Computed values

revPBE predicts that Bi substituting for As (next to 4 Ga) in Ga2AlAs3 in P3m1 (1 in 12) (remark: doubtful: it includes the strain energy of another functional's geometry) has a substitution energy of 1.2 eV. vdW-DF2 predicts that cubic perovskite BTO has a volume of 14 Å³/atom. In experiments on BaTiO3 (Pm-3m), the volume is 12.86 Å³/atom (diffraction). PBEsol predicts that the (111) face of antifluorite magnesium germanide (14.7 Å thin film) has a theoretical band gap of 0.4 eV. Experiment gives bulk Mg2Ge (cubic, Fm-3m) a band gap of 0.55 eV. PBEsol predicts that TiIrO4 in Cmmm has a density of states within about 0.2 eV of the Fermi level of 0.371 states/eV per atom. LDA (VWN) predicts that hcp cobalt has a magnetic moment of 1.6 μB/atom. Experimentally, Co (P63/mmc) has a saturation moment per atom of 1.715 μB (extrapolated to 0 K). PBE gives ordered Ga0.5Al0.5P0.5Sb0.5 in R3m an elastic constant C33 of 126.5 GPa, an elastic constant C44 of 31.57 GPa, a Poisson's ratio (Hill average) of 0.246, a Vickers hardness (empirical estimate) of 5.584 GPa, a longitudinal speed of sound in a polycrystal of 5.163 km/s and a transverse speed of sound in a polycrystal of 2.996 km/s. r2SCAN gives ordered InP0.75Sb0.25 in P-43m a formation energy of -0.3 eV/atom. LDA gives the (11-20) face of SnGe4Si in P3m1 (H-capped slab of thickness 8.3 Å) an electron affinity of 3.7 eV. PBEsol gives the (110) face of CoNiAl2 in Pmm2 (8.7 Å thin film) (remark: doubtful: it includes the strain energy of another functional's geometry) a surface energy of 1.6 J/m2. optB86b-vdW gives an ultrathin sheet of HfTaS2Te2 in P2/m (2 ML) a work function of 4.8 eV. HSE06@PBE predicts that an ultrathin sheet of Hf2ZrS6 in R-3 (2 ML) has a theoretical smallest direct gap of 2.599 eV. r2SCAN gives the (100) face of orthorhombic copper germanium selenide (4.0 Å thin film) an ionization potential of 4.9 eV. HSEsol gives a sheet of Ga2SSe (remark: doubtful) an ionization potential of 6.7 eV. PBE0@PBE predicts that ordered Sn0.125Si0.375Ge0.5 in Pmm2 has a theoretical widest gap near the Fermi level of 1.400 eV and a theoretical gap between filled and empty levels of 1.400 eV. PBEsol predicts that ordered BiSeI0.5Br0.5 in Pmn2_1 has an electron effective mass of 0.27 m_e. HSE06@PBE gives In2HfSiO7 in Cm a theoretical band gap of 4.2 eV. PBE predicts that Sn substituting for Fe (site 1 of 2) in BiFe2AlO6 in R3 (1 in 8) (remark: doubtful: the moment doesn't fit the electron count, so bands are partly filled on this k-mesh) has a net spin moment of the cell of 4.89 μB and a largest spin moment on one atom of 3.758 μB. r2SCAN gives ordered Zr0.2Ti0.8N in I4/m a density of states within about 0.2 eV of the Fermi level of 0.399 states/eV per atom. PBE gives germanium diselenide in I-42d a volume of 29 Å³/atom. PBEsol gives Cu on the Ca site in rocksalt calcium selenide (site fraction 1/16) a substitution energy of 5.4 eV. PBEsol gives Pb on the Ga site in Sr2GaAl2Ge in Pmm2 (site fraction 1/4) a density of states within about 0.4 eV of the Fermi level of 0.380 states/eV per atom. SevenNet-0 (machine-learned potential) gives TiAlO3 in R3c a volume of 10 Å³/atom. PBE gives the (110) face of cubic aluminium phosphide (5.8 Å thin film) a surface energy of 1.0 J/m2. EAM (force field) predicts that the (010) face of TaW in Cmmm (11.4 Å thin film) has a surface energy of 2.3 J/m2.